TaIr [P4/mmm]
functional: DFT-PBE
volume: 16 Å³/atom
measured: TaIr (Pmma): volume = 15.47 Å³/atom (diffraction)

SnGe [F-43m]
functional: PET-OMat-S (machine-learned potential)
volume: 30 Å³/atom

Ga5Sb3Bi2 [R3m]
functional: PET-OMat-S (machine-learned potential)
volume: 32 Å³/atom

ordered ZnS0.5Se0.5 [P-4m2]
functional: revPBE+D3
volume: 21 Å³/atom

IrRh2Co9 [P-62m], +1.5% biaxial strain in the (0001) plane
functional: MACE-MPA-0 (machine-learned potential)
volume: 12 Å³/atom

BaPtSb [P-6m2]
functional: DFT-PBE
volume: 30 Å³/atom

Li2SrSnS4 [I-42m]
functional: PET-OMat-S (machine-learned potential)
volume: 23 Å³/atom
measured: volume = 21.94 Å³/atom (296 K, diffraction)

bcc Mo, under biaxial strain of +0.8% in the (001) plane
functional: DFT-PBEsol
volume: 15 Å³/atom
measured: unstrained Mo (Im-3m): volume = 15.57 Å³/atom (diffraction)

Cd2TiSnO6 [R3], under biaxial strain of +2% in the (0001) plane
functional: DFT-r2SCAN
volume: 13 Å³/atom

ordered Hg0.5Zn0.5S [R3m], under biaxial strain of +3% in the (0001) plane
functional: DFT-PBE
volume: 24 Å³/atom

HfWC2 [R-3m]
functional: DFT (LDA)
volume: 11 Å³/atom

As2ScB3N6 [P3m1], at 8 GPa
functional: GFN1-xTB (tight binding)
volume: 9 Å³/atom

HfSnO4 [Pmma], under biaxial strain of -3% in the (100) plane
functional: DFT-r2SCAN
volume: 20 Å³/atom

MgCr6Al2GaAs3 [P-6m2], under biaxial strain of +1% in the (0001) plane
functional: PET-OMAD-S (machine-learned potential)
volume: 14 Å³/atom

Ga5AlAs6 [Cm], under biaxial strain of -0.5% in the (001) plane
functional: CHGNet 0.3.0 (machine-learned potential)
volume: 24 Å³/atom

α-PbO2-type SnO2 [Pbcn]
functional: DFT-PBE
volume: 12 Å³/atom
measured: SnO2 (P42/mnm): volume = 11.91 Å³/atom (diffraction)